formula, symmetry, case, functional, remark, result, expt.
CdAl2SnO6, P-3m1, "neutral O vacancy (next to 1 Al), 30-atom cell, from the pure elements", rev-vdW-DF2, -, formation enthalpy 2.2 eV, -
tetragonal rutile VO₂, -, "(100) surface, thickness t = 9.1 Å", r2SCAN, -, mean density of states in a window of roughly ±0.2 eV centred on EF 0.369 states/eV per atom; spin polarization near EF 100 %; highest spin magnetic moment among all atomic sites 1.455 μB, -
delta-GaSe, -, "two-dimensional (2D) nanosheet, 3-layer", LDA, -, electron affinity 4.3 eV, GaSe (phase not stated): electron affinity 3.35 eV
Ti-W compound Ti₂W₃, #12, "(100) surface, thickness t = 6.4 Å", rev-vdW-DF2, doubtful: it includes the strain energy of another functional's geometry, surface energy per unit area 3.6 J/m2, -
alpha-TiCl3, R-3, -, rev-vdW-DF2, -, length of lattice vector a 5.952 angstrom; cell length c 17.43 angstrom; volumetric mass density 2.872 g/cm3; mean NN distance 2.412 angstrom; mean layer spacing 5.811 angstrom, "a = 6.12, c = 17.5 Å (α, 298 K), density 2.71 g/cm³ (α, X-ray diffraction)"
magnesium lanthanum tantalum oxide Mg₂LaTaO₆, #148, -, RPBE, doubtful: it includes the strain energy of another functional's geometry, ΔEf -2.8 eV/atom, -
ZrSnS₂Se₂, #6, "two-dimensional (2D) nanosheet, 1-layer", PBE+D3(BJ), -, energy of cleavage 0.4 J/m2, -
3R-MoTe₂, #160, -, PET-OMat-S (machine-learned potential), doubtful: it includes the strain energy of another functional's geometry, ΔEf -0.3 eV/atom, "MoTe2 (P21/m): formation enthalpy -84 kJ/mol, or -0.2902 eV/atom (powder, 298.15 K, quoted from O'Hare and Hope)"
chromium nitride CrN, #187, "(112̄0) surface, thickness t = 8.0 Å", PBE, -, workfunction 4.2 eV, -
ordered Ga₀.₅Al₀.₅P, #156, "(112̄0) surface, thickness t = 5.8 Å", PET-OMat-S (machine-learned potential), -, surface energy per unit area 0.8 J/m2, -
SnZnSeTe, #160, "(112̄0) surface, thickness t = 8.1 Å", PBEsol, -, surface energy per unit area 0.1 J/m2, -
Zr2NbMoN4, Pmm2, "neutral Nb vacancy, 32-atom cell", LDA, -, mean outward NN displacement Δr around the defect 0.115 angstrom; maximum displacement of a host atom from its unrelaxed position 0.159 angstrom, -